Calculated properties

At the r²SCAN level, K2FeRuS6 (R3m) shows a V/N of 22.1 A^3/atom.
According to HSE06, monoclinic C2 Cr1 Mo2 N4 Nb3 (Cm) has a V/N of 10.1 A^3/atom.
According to r²SCAN, orthorhombic Nb1 Ta5 W6 (Immm) has a V/N of 16.8 A^3/atom.
At the r²SCAN level, trigonal Ag2 Au1 In1 (P3m1) shows a V/N of 18.8 A^3/atom.
According to PBEsol, orthorhombic Ge1 N4 Y2 Zn1 (Fmm2) has a V/N of 14.5 A^3/atom.
At the PBEsol level, orthorhombic Cu2 Ni1 Sc3 (Cmmm) shows a V/N of 16.1 A^3/atom.
At the PET-MAD-S 1.6 (machine-learned potential) level, tetragonal Nb1 Ti8 (I4/mmm) (remark: doubtful: it relaxed to a cell whose proportions differ from the given one's by over 8%) shows a V/N of 17.6 A^3/atom.
At the r²SCAN level, KLiAgVO4 (I-4) shows a V/N of 13.7 A^3/atom.
At the PBEsol level, TaMnNi6 (P4/mmm) shows a V/N of 11.4 A^3/atom.
At the PET-OMAD-S (machine-learned potential) level, Cs2BaHg2S4 (C2/m) shows a V/N of 31.0 A^3/atom.
At the r²SCAN level, trigonal Co1 Pd1 (P-3m1) shows a V/N of 13.1 A^3/atom.
According to HSE06, tetragonal Al1 Cu2 In1 Te4 (I-4) has a V/N of 29.1 A^3/atom.
At the PET-MAD-S 1.6 (machine-learned potential) level, tetragonal Hf3 In4 (P4/mbm) shows a V/N of 23.1 A^3/atom.
According to SOGGA, orthorhombic Ag1 K2 Sb1 (Cmcm) has a V/N of 32.9 A^3/atom. Experiment gives Ag1 K2 Sb1 (C2221) a volume of 33.97 Å³/atom (diffraction).
According to PET-OMat-S (machine-learned potential), VRh (Cmmm) has a V/N of 13.7 A^3/atom. Experimentally, VRh (P4/mmm) has a volume of 13.58 Å³/atom (diffraction).
According to PET-OMat-S (machine-learned potential), hexagonal Hf1 Mn6 Sn6 (P6/mmm) has a V/N of 17.5 A^3/atom.
According to Stillinger-Weber (force field), orthorhombic Hg1 S4 Se1 Zn4 (Imm2) has a V/N of 21.5 A^3/atom.
According to B1WC, tetragonal Ba1 N4 Sn2 Sr1 (I-4) has a V/N of 17.3 A^3/atom.
At the SevenNet-0 (machine-learned potential) level, orthorhombic Ca3 Zn11 (Immm) shows a V/N of 18.9 A^3/atom.
According to r²SCAN, hexagonal Ga3 Pt2 Sc3 (P-62m) has a V/N of 18.2 A^3/atom.
At the r2SCAN+D3(BJ) level, orthorhombic Pd5 Sn1 Te2 (Fmmm) shows a V/N of 19.7 A^3/atom.
According to HISS, monoclinic Ca1 Ga1 Pd6 Sr1 (Cm) has a V/N of 18.8 A^3/atom.
According to TM, orthorhombic Al3 Ge2 Mn3 Si1 (Fmm2) has a V/N of 12.4 A^3/atom.
At the HSE06 level, tetragonal Ca1 N2 O4 Ta2 Zn1 (I-42m) shows a V/N of 11.7 A^3/atom.
At the PBEsol level, GeS (R3m) shows a V/N of 19.3 A^3/atom. Experimentally, GeS (Pnma) has a volume of 20.48 Å³/atom (diffraction).
According to r²SCAN, monoclinic Mo8 Nb2 W1 (C2/m) has a V/N of 16.0 A^3/atom.
At the rev-vdW-DF2 level, orthorhombic Al1 Ga1 Se3 (Cmc2₁) shows a V/N of 23.1 A^3/atom.
At the LDA level, cubic Cu1 In2 (Fm-3m) shows a V/N of 19.7 A^3/atom.
According to r²SCAN, orthorhombic Ir5 Mg1 Sc6 (Immm) has a V/N of 17.1 A^3/atom.
According to HSE06, rhombohedral Mg2 Pb3 S3 Se2 (R-3m) has a V/N of 23.9 A^3/atom.
At the r²SCAN level, Mn3FeB2C2 (Pm) shows a V/N of 8.6 A^3/atom.
At the PBEsol level, SnHgS2 (P-3m1) shows a V/N of 25.1 A^3/atom.